Computed values

Crystal; Symmetry; Case; Method; Remark; Result; observed
Sn2TiZrO6; P4/mmm; -; SevenNet-l3i5 (machine-learned potential); -; wavenumber of the lowest-lying optical phonon at the Brillouin zone centre (negative if imaginary) -300.0 cm⁻¹; -
LiMnOS; R3m; at 8 GPa; GGA-PBEsol; -; "a-axis lattice constant 2.951 Å; unit-cell edge length c 16.27 Å; density 4.462 g/cm3; ⟨dNN⟩ 2.036 Å; average distance from the Mn site to its 6 nearest neighbors 2.122 Å"; -
HfNb4N5; I4/mmm; +0.75% uniaxial strain along [001]; MACE-MPA-0 (machine-learned potential); -; average volume per atom 11.2 Å3/atom; -
TaReS2Te2; P-6m2; -; LDA; doubtful: it includes the strain energy of another functional's geometry; enthalpy of formation -0.57 eV per atom; -
cubic silver(I) oxide; Pn-3m; -1% biaxial strain in the (001) plane; GGA-PBEsol; -; wavenumber of the lowest-lying optical phonon at the Brillouin zone centre (negative if imaginary) 42.41 cm⁻¹; -
ScBN2; P-6m2; -; rev-vdW-DF2; -; "density 2.291 g/cm3; ⟨dNN⟩ 1.828 Å; a-axis lattice constant 3.166 Å; unit-cell edge length c 6.999 Å; average distance from the Sc site to its 3 nearest neighbors 1.828 Å"; -
IrCo3GeSi3; R3; -; GGA-PBEsol; -; bulk modulus K 235 GPa; -
berthierite (FeSb2S4); -; +1.2% biaxial strain in the (001) plane; PET-OMAD-S (machine-learned potential); -; average volume per atom 19.2 Å3/atom; unstrained FeSb2S4 (Pnma): volume = 21.65 Å³/atom (diffraction)